Computed values

1. Cu₂GaAlO₄ (P3̄m1, no. 164), V_Ga⁰, 32-atom cell: WC computed widest DOS gap near the Fermi level EF 1.491 eV, computed energy gap between occupied and unoccupied states 0.000 eV [experiment: undoped CuAl0.5Ga0.5O2 (alloy, R-3m): band gap 2.84 eV (optical absorption)]
2. SnSi7 (R3m), neutral Sn interstitial, 32-atom cell: GGA-PBEsol maximum host-atom displacement 2.200 Å
3. SrCaTi₂O₆ (I4̄2m, no. 121), Sb_Ti, 1 in 8: GGA-PBEsol (remark: doubtful: the moment doesn't fit the electron count, so bands are partly filled on this k-mesh) total spin magnetic moment of the cell 0.505 μB, maximum local spin moment 0.111 μB
4. chalcopyrite MgSiN₂(110) slab, 4.9 Å film: GGA-PBEsol E_vac − E_VBM 5.06 eV